Experiment gives AgAlTe2 (I-42d) a volume of 29.31 Å³/atom (diffraction). According to HSEsol, chalcopyrite AgAlTe₂ has a volume of 30 Å3/atom. At the r2SCAN level, kesterite-type Ag₂ZnGeS₄ shows a volume of 22 Å3/atom. According to r2SCAN, Au1 Ba2 Cd5 (#38) has a volume of 29 Å3/atom. Measurements on O7 S3 Si2 Y4 (I41/amd) find a volume of 14.46 Å³/atom (100 K, diffraction). At the r2SCAN level, O7 S3 Si2 Y4 (#141) shows a volume of 15 Å3/atom.